Benchmark for CaIrO3 (Pnma)

Bulk modulus
- calculated, DFT-r2SCAN: 194 GPa
- lab: 198 GPa (single crystal, single-crystal compression to 8 GPa)